Simulation summary

Ga2NP (P-4m2)
functional: DFT (PBE)
cell length a: 3.569 Å
c-axis length: 5.022 Å
D_calc: 4.787 g cm⁻³
nearest-neighbor distance averaged over all atoms: 2.128 Å
minimum first-shell distance around P: 2.310 Å
maximum first-shell P–neighbour separation r_max: 2.310 Å

trigonal HfTiTaN3 (P-3m1, No. 164), +1.5% (0001) biaxial strain
functional: CHGNet 0.3.0 (machine-learned potential)
strain-induced change in total energy: 2.664 meV atom⁻¹
half-trace of the in-plane stress tensor (compression negative): 2.720 GPa

tetragonal CeAlSn (I41md, No. 109), -2.4% (001) biaxial strain
functional: vdW-DF-cx
calculated VBM–CBM gap: 0.00 eV

monoclinic Ga2In3BN6 (Cm, No. 8)
functional: PET-OMat-S (machine-learned potential)
volume: 12.7 Å3/atom

orthorhombic ordered Hf0.75Zr0.25O2 (Amm2, No. 38), keeping the Hf3TiO8 lattice
functional: DFT (PBEsol)
m_e*: 0.95 m0

CuZnInSb2 (Pmmm), at 6 GPa
functional: DFT (PBE)
volume: 21.6 Å3/atom

SiGe (Pmna)
functional: MS2
lowest Γ-point phonon frequency excluding acoustic modes (imaginary reported as negative): 77.59 cm^-1

orthorhombic HfPtSi4 (Amm2, No. 38)
functional: DFT (PBEsol)
volume: 15.1 Å3/atom

cubic InF3 (Pm-3m, No. 221)
functional: GW (G0W0@PBE)
calculated minimum direct band gap: 8.148 eV
observed: InF3 (R-3c): band gap 8.2 eV

body-centered cubic Ni
functional: DFT (LDA)
magnetization M: 0.00 Bohr magnetons per atom
observed: Ni (bcc, Im-3m): saturation moment per atom 0.52 μB (film, grown on GaAs(100), thickness up to 3.5 nm)

B1 ZrN, ε_[001] = +0.75%, uniaxial
functional: optB88-vdW
volume: 12.3 Å3/atom
observed: unstrained ZrN (Fm-3m): volume 11.99 Å³/atom (diffraction)

tetragonal YIn4N5 (I4/m, No. 87), -1.5% (001) biaxial strain
functional: DFT (r2SCAN)
volume: 12.9 Å3/atom